First-principles data

When Ag (Fm-3m) is measured, the band gap is 0 eV (a metal, no gap). Calculations on 4H-Ag (initial symmetry P63/mmc) with PBE+SOC yield a calculated E_gap of 0.00 eV. With r2SCAN, we obtain for rhombohedral LiAsF₆ (space group R3̄, #148) a calculated E_gap of 6.21 eV. With GW (G0W0 from PBE), we obtain for MgCdZnS3 (space group P3m1) a calculated E_gap of 2.83 eV. When BN (P-6m2) is measured, the optical gap is 6.04 eV (deep-UV cryogenic micro-photoluminescence of the exciton). With PBE0@PBE, we obtain for hexagonal BN (space group P6̄m2, #187) a calculated E_gap of 6.37 eV. With LDA, we obtain for half-Heusler NiYSb a calculated E_gap of 0.31 eV. Calculations on ZnSiN2 (space group R3m) (-1.5% biaxial strain in the (0001) plane) with HSE06@PBE yield a calculated E_gap of 2.34 eV. With HSEsol, we obtain for HfZrSi2O8 (space group I-4m2) a calculated E_gap of 6.59 eV. With RPBE, we obtain for trigonal Al₃NiAg (space group P3m1, #156) a calculated E_gap of 0.00 eV. Measurements on unstrained LaH2 (Fm-3m) find a band gap of 0 eV (metallic, no gap). With PBE+SOC, we obtain for cubic LaH₂ (under biaxial strain of +1% in the (001) plane) a calculated E_gap of 0.00 eV. Measurements on unstrained SnS2 (2H polytype, hexagonal layered, P-3m1) find a band gap of 2.25 eV (single crystal, 300 K, FTIR optical absorption). Calculations on 1T-SnS₂ (under biaxial strain of -1% in the (0001) plane) with LDA (VWN) yield a calculated E_gap of 1.12 eV. In the lab, YKS2 (R-3m) shows a band gap of 4.01 eV (doped, band edge in photoluminescence excitation). Calculations on rhombohedral YKS₂ (space group R3̄m, #166) with PBEsol yield a calculated E_gap of 2.17 eV. Experimentally, unstrained CdF2 (Fm-3m) has a band gap of 8.0 eV (approximate). With PBEsol, we obtain for fluorite CdF2 (space group Fm-3m) (+1.6% biaxial strain in the (001) plane) a calculated E_gap of 2.83 eV. With PBE0, we obtain for B2NP (space group P3m1) a calculated E_gap of 1.75 eV. With PBEsol, we obtain for trigonal Sn₂CuAu (space group P3̄m1, #164) a calculated E_gap of 0.00 eV. When Mg2CaN2 (P-3m1) is measured, the band gap is 3.25 eV (powder, optical reflectance). With B3LYP, we obtain for trigonal Mg₂CaN₂ (space group P3̄m1, #164) a calculated E_gap of 3.89 eV. With WC, we obtain for trigonal ordered In₀.₅Al₀.₅Sb (space group P3m1, #156) a calculated E_gap of 0.40 eV.